Task: estimate the PET-OMAD-S (machine-learned potential) result for strontium arsenide (space group P-3m1).
Answer: elastic constant C44 27.66 GPa, Poisson's ratio (Hill average) 0.298, longitudinal speed of sound in a polycrystal 3.487 km/s, transverse speed of sound in a polycrystal 1.870 km/s and elastic Debye temperature 196.8 K

Q: What does GGA-PBEsol give for Zr2Ir3Ga2 (space group R-3m)?
A: The volume is 17.2 Å³/atom.

Q: What does r²SCAN give for HgPbCl6 (space group R-3) (on the lattice of HgSnCl6)?
A: The mean distance to the nearest neighbour is 2.568 Å and the mean distance from the Pb site to its 6 nearest neighbours is 2.554 Å.

Task: estimate the WC result for ZrPd2 (space group Fddd).
Answer: calculated band gap 0.00 eV

Task: estimate the PET-OMat-S (machine-learned potential) result for CdSiBi2 (space group I-42d) (-2% uniaxial strain along [100]).
Answer: volume 35.0 Å³/atom

Task: estimate the rigid-ion Morse (force field) result for NiZrO3 (space group R-3) (+1% isotropic strain within the (10-10) plane).
Answer: energy relative to the unstrained cell 1.932 meV/atom and mean in-plane stress, positive in tension 2.612 GPa

Q: What does GGA-PBEsol give for YGa (space group Cmcm)?
A: The formation energy is -0.70 eV/atom.
Measurements on YGa (Cmcm) find a formation enthalpy of -140 kJ/mol (powder, high-temperature direct synthesis calorimetry).

Q: What does PET-OMat-S (machine-learned potential) give for Ga3As2Sb (space group P31m)?
A: The volume is 25.8 Å³/atom.

Task: estimate the PET-OMAD-S+D3(BJ) (machine-learned potential) result for 3R-tungsten disulfide (space group R3m) ([1-100] axis strained uniaxially by +1.2%).
Answer: volume 16.6 Å³/atom
When unstrained WS2 (R3m) is measured, the volume is 17.74 Å³/atom (diffraction).

Task: estimate the optB88-vdW result for ZrV3C4 (space group Pm-3m).
Answer: formation energy -0.50 eV/atom

Q: What does AM05 give for Cd5HgZn2Se8 (space group P3m1) (remark: doubtful: the gap is so narrow that the bands may be inverted)?
A: The hole mass (harmonic mean over directions) is 0.123 m_e.

Q: What does HSE give for Ti2Cr (space group Cmcm) (-1.5% isotropic strain within the (001) plane)?
A: The calculated band gap is 0.00 eV.

Task: estimate the SCAN0 result for CdGa4As4S (space group R3m).
Answer: calculated smallest direct gap 2.043 eV

Task: estimate the HISS+SOC result for LaRhP (space group I4_1md) ([110] axis strained uniaxially by -0.8%).
Answer: density of states within about 0.2 eV of the Fermi level 0.364 states/eV per atom, energy relative to the unstrained cell 0.524 meV/atom and uniaxial stress, positive in tension -1.056 GPa

Task: estimate the r²SCAN result for InAl5N4As2 (space group R3) (+2.4% isotropic strain within the (0001) plane).
Answer: lowest optical phonon at the zone centre (negative if imaginary) 86.88 cm⁻¹, mean electronic relative permittivity 6.416 and long-wavelength refractive index (mean over directions) 2.533

Task: estimate the HSE result for Ti2CuC (space group P6_3/mmc).
Answer: density of states within about 0.2 eV of the Fermi level 0.708 states/eV per atom

Q: What does optB88-vdW give for Ti2HfN3 (space group Immm)?
A: The formation energy is -2.06 eV/atom.

Q: What does HSE give for Ti2Co (space group I4/mmm)?
A: The magnetic moment is 0.17 μB/atom.

Task: estimate the HISS result for ScInGa2N4 (space group C2/m) (cell parameters taken from ScInAl2N4).
Answer: calculated band gap 3.68 eV

Task: estimate the HSE result for K2CaH3F (space group Immm) (+1% biaxial strain in the (001) plane).
Answer: volume 19.9 Å³/atom

Task: estimate the LC-ωPBE result for barium cyanamide (space group R-3m) (+1% isotropic strain within the (0001) plane).
Answer: calculated band gap 9.10 eV

Task: estimate the SG4 result for MgPbCdSnTe4 (space group P2/m).
Answer: formation energy -0.40 eV/atom

Q: What does HSE give for barium orthogermanate (space group I4/mmm) (cell parameters taken from Ba2SnO4)?
A: The calculated band gap is 3.67 eV.

Q: What does PET-MAD-S 1.6 (machine-learned potential) give for SrCaRh4Sn4 (space group Cmmm)?
A: The bulk modulus is 77 GPa.